When SnGaAlMgAs4 in I-4 (at 3 GPa) is calculated with N12, the mean atomic volume is 23.6 A^3/atom.
When half-Heusler NiLuSb is calculated with PBEsol, the mean atomic volume is 19.7 A^3/atom. Experimentally, NiLuSb (F-43m) has a volume of 20.04 Å³/atom (diffraction).
We ran PET-OMAD-S (machine-learned potential) on YScIn2N4 (yttrium scandium indium nitride) in P4mm and found that its mean atomic volume is 12.7 A^3/atom.
When intermetallic V3Zn in P4/mmm is calculated with HSE06, the mean atomic volume is 13.4 A^3/atom.
We ran PET-OMAD-S (machine-learned potential) on In2NP in Pmn21 and found that its mean atomic volume is 19.8 A^3/atom.
When MoTaSi2C4 in P3m1 (at 4 GPa) is calculated with PBEsol, the mean atomic volume is 11.6 A^3/atom.
We ran r²SCAN+SOC on LaOsSi3 (lanthanum osmium silicide) in Fmm2 and found that its mean atomic volume is 18.4 A^3/atom.
We ran EAM (force field) on intermetallic Ta3W4Mo in Pmm2 and found that its mean atomic volume is 17.1 A^3/atom.